Er2Ni3B6 (Cmmm): calculated and measured properties

Volume: calculated: GGA-PBE 10.37 Å³/atom; r²SCAN 10.25 Å³/atom | measured: 10.46 Å³/atom (diffraction)